| Crystal | Symmetry | Case | Functional | Remark | Cell volume per atom [A^3/atom] | observed |
|---|---|---|---|---|---|---|
| V2PdLi | P4/mmm | - | DFT (PBEsol) | - | 12.9 | - |
| Ti6Co5Pd | Immm | - | DFT (PBEsol) | - | 13.2 | - |
| In4P2AsSb | P3m1 | - | GFN1-xTB (tight binding) | - | 28.6 | - |
| Pt5Cu2Al7 | Cmmm | - | r2SCAN meta-GGA | - | 14.0 | - |
| vanadium monoselenide (VSe) | P6_3/mmc | +1% isotropic strain within the (0001) plane | r2SCAN meta-GGA | not the ground state | 19.5 | unstrained VSe (P63/mmc): volume 16.59 Å³/atom (diffraction) |
| Hf3Ti2S5Se5 | Cm | -3% isotropic strain within the (010) plane | rVV10 | - | 22.1 | - |
| laitakarite (Bi4Se3) | R-3m | +2.4% [11-20] uniaxial strain | r²SCAN+D3(BJ)-ATM | - | 31.0 | unstrained Bi4Se3 (R-3m): volume 30.08 Å³/atom (diffraction) |
| Fe2Si8As3P5 | P1 | P1 order with 58% unlike pairs | r2SCAN meta-GGA | - | 16.6 | - |